First-principles data

crystal & space group & case & expt. & method & remark & result \\
\hline
Rb2LiTlI4 & P2/m & - & - & r²SCAN+rVV10+SOC & - & mean atomic volume 41.5 A^3/atom \\
Cd2Pb2SSe3 & P3m1 & - & - & DFT-PBEsol & - & mean atomic volume 31.4 A^3/atom \\
PtMn & P4/mmm & -1.6% uniaxial deformation along [001] & unstrained PtMn (P4/mmm): volume = 14.66 Å³/atom (diffraction) & DFT-PBEsol & - & mean atomic volume 13.9 A^3/atom \\
Ba2CdB2O6 & C2/m & +3% uniaxial strain along [010] & - & G0W0+BSE & - & BSE refractive index at 589 nm 1.876 \\
AlB3P2As2 & P3m1 & - & - & HSEsol & - & elastic-constant Debye temperature TD 648.5 K \\
Ag2SiS3 & Cc & - & - & HISS & - & elastic-constant Debye temperature TD 239.2 K \\
Mg5SSe4 & Immm & - & - & DFT-PBEsol & - & calculated bandgap energy 1.79 eV \\
Cd3Zn3S2Se4 & P3m1 & - & - & hybrid DFT (HSE06) & - & calculated smallest valence-to-conduction band gap at the same k-point 1.752 eV \\
LaCo2BGe & I4mm & - & - & DFT (LDA) & - & calculated bandgap energy 0.00 eV \\
ZnCN2 & R-3m & - & - & DFT (r2SCAN) & doubtful & direction-averaged hole mass mh (harmonic mean) 0.879 m0 \\
MnIn2S2Se2 & P1 & on the lattice of MnGa2S2Se2 & - & PBEsol+DMFT & - & maximum long-time d-shell magnetic moment in the paramagnetic phase 4.748 μB; largest instantaneous d-shell magnetic moment 4.775 μB \\
Zn2GeSiSb3P & P1 & - & - & PET-OMAD-S (machine-learned potential) & - & mean atomic volume 25.2 A^3/atom \\
Al4CO4 & Cmc21 & -2% uniaxial strain along [010] & - & DFT (r2SCAN) & - & calculated bandgap energy 4.29 eV \\
Mg6InSn & P4/mmm & - & - & hybrid DFT (HSE06) & - & mean atomic volume 22.4 A^3/atom \\
Ta2PtCu3 & R-3m & - & - & PET-OMat-S (machine-learned potential) & without LO-TO splitting & ω_max(Γ) 341 cm⁻¹ \\
TiSi3C4 & R3m & - & - & GFN1-xTB (tight binding) & - & B0 191 GPa \\